- Ca2Al2Se5 [P-3m1], biaxially strained by +0.5% in the (0001) plane: HISS calculated minimum direct band gap 2.134 eV
- AgAlS2 [Pna21], at 4 GPa: DD-RSH-CAM calculated minimum direct band gap 4.159 eV [observed: AgAlS2 (I-42d) at ambient pressure: band gap 3.13 eV (single crystal, room-temperature gap)]